Simulation summary

When Na6CoF8 in Fm-3m is calculated with HSE (remark: the magnetic order is undecided), the maximum atomic magnetic moment μ_max is 2.65 Bohr magnetons, the saturation magnetic polarisation Js is 0.00 T and the energy gain of the FM state over the most stable alternative spin configuration is 0.0 meV per magnetic atom.

We ran r²SCAN on DyCo4In in F-43m (remark: 4f moments left out) and found that its maximum atomic magnetic moment μ_max is 1.82 Bohr magnetons, its saturation magnetic polarisation Js is 0.84 T, its magnitude of the spin polarisation P at the Fermi energy is 57 % and its energy gain of the FM state over the most stable alternative spin configuration is 31 meV per magnetic atom. When it is measured, the saturation moment per atom is 0.9283 μB (5 K, SQUID magnetization along the easy axis [001]).

When FePd4 in I4/m is calculated with r2SCAN+rVV10, the maximum atomic magnetic moment μ_max is 3.55 Bohr magnetons, the saturation magnetic polarisation Js is 0.74 T, the magnitude of the spin polarisation P at the Fermi energy is 75 % and the energy gain of the FM state over the most stable alternative spin configuration is 15 meV per magnetic atom.

We ran r²SCAN on Gd2MgPtO6 in P21/c and found that its maximum atomic magnetic moment μ_max is 6.86 Bohr magnetons, its saturation magnetic polarisation Js is 0.00 T and its energy gain of the FM state over the most stable alternative spin configuration is -1 meV per magnetic atom.

We ran r²SCAN on W2O5 in Cmmm and found that its maximum atomic magnetic moment μ_max is 0.19 Bohr magnetons, its saturation magnetic polarisation Js is 0.00 T, its magnitude of the spin polarisation P at the Fermi energy is 0.00 % and its energy gain of the FM state over the most stable alternative spin configuration is -15 meV per magnetic atom.

We ran r2SCAN+rVV10 on TlCe2O2 in I4/mmm and found that its maximum atomic magnetic moment μ_max is 0.75 Bohr magnetons, its saturation magnetic polarisation Js is 0.00 T, its magnitude of the spin polarisation P at the Fermi energy is 0.00 % and its energy gain of the FM state over the most stable alternative spin configuration is -7 meV per magnetic atom.

When Zn2FeTi2AsP6O24 in R3 is calculated with r2SCAN+U (remark: the magnetic order is undecided), the maximum atomic magnetic moment μ_max is 3.97 Bohr magnetons, the saturation magnetic polarisation Js is 0.13 T and the energy gain of the FM state over the most stable alternative spin configuration is 0.0 meV per magnetic atom.

We ran r2SCANh on TiV2O4 in Fd-3m and found that its maximum atomic magnetic moment μ_max is 2.12 Bohr magnetons, its saturation magnetic polarisation Js is 0.00 T and its energy gain of the FM state over the most stable alternative spin configuration is -159 meV per magnetic atom.